First-principles data

compound; space group; system; functional; result; observed
alpha-PdBi2(100); C2/m; -; RPBE; "adsorption energy of H by RPBE 0.57 eV; adsorption energy of O by RPBE 1.48 eV; adsorption energy of H less that of O by RPBE -0.91 eV"; -
ilmenite ZnSnO3; -; -; r2SCAN; energy of formation -1.72 eV per atom; -
chalcopyrite AgAlSe2; -; -; G0W0 with spin-orbit coupling; calculated band gap 2.60 eV; band gap 2.5 eV
CuPt-ordered GaAlAs2; R3m; -; r2SCAN; energy of formation -0.54 eV per atom; -
CsHg5Cl11; C2/m; -; HSE06; "calculated least direct gap 4.18 eV; calculated band gap with spin-orbit coupling 3.90 eV"; -
Sc2Zr2Co2In5; P2/m; -; r2SCAN; calculated band gap 0.00 eV; -
CaTiO3; R-3; neutral O vacancy; r2SCAN+U; change of the net moment by a vacancy 0.00 μB; -
La6Sn3O2; I4/mmm; -; r2SCAN+rVV10; "shear modulus 32 GPa; Young's modulus 83 GPa"; -
Li2V2Si2O9; Pbcn; -; r2SCAN+U; volume 10.1 Å³ per atom; -
La3Mn4Sn4(011); Immm; -; RPBE; adsorption energy of whole H2O in RPBE -0.61 eV; -
Mg3Zn12SnSe16; I-4m2; -; r2SCANh; volume 24.2 Å³ per atom; -
BiCdS2Cl; Pnma; -; r2SCAN; net moment 0.00 μB per atom; -
Ti5Sn5O14; P1; -; PBEsol; energy of formation -2.24 eV per atom; -
BaNb2O4; Pbcm; -; HSE06; energy of formation -2.71 eV per atom; -
Sr8Mn4SnGe7O4S24; Cm; -; r2SCAN; "shear modulus 20 GPa; Young's modulus 53 GPa"; -
ordered CdTe0.875Se0.125; F-43m; As_Cd; the study of a defect in HSE06 (with r2SCAN+rVV10's lattice and size correction); "defect's donor level by HSE06, below the conduction-band bottom 0.03 eV; defect's deepest level by HSE06, from the nearer band edge 0.03 eV"; -
SrYCuTe3(010); Cmcm; -; the study of adsorption in HSE06+D4 (starting from r2SCAN's structures); adsorption energy of CO by HSE06+D4 -0.41 eV; -
Ca3ZnV4(PO4)8; C2/m; -; r2SCAN+U; bulk modulus 81 GPa; -
Sr3GaP3; Cmce; (100) surface; r2SCAN; surface energy 0.51 J/m²; -
TiPdSi(112); Pnma; -; r2SCAN; surface energy 2.03 J/m²; -
Sr2NBr; R-3m; -; the study of doping limits (r2SCAN+rVV10, against HSE06's band edges); "n-type doping limit below the conduction-band bottom -0.49 eV; p-type doping limit above the valence-band top 0.74 eV; higher doping limit 0.74 eV"; -
Zr4NiP; I422; -; r2SCAN; net moment 0.00 μB per atom; -
Zr2V3Ni; P63/mmc; -; r2SCAN; "shear modulus 52 GPa; Young's modulus 139 GPa"; -
Dy3BiO3; C2/m; -; r2SCAN; volume 18.7 Å³ per atom; -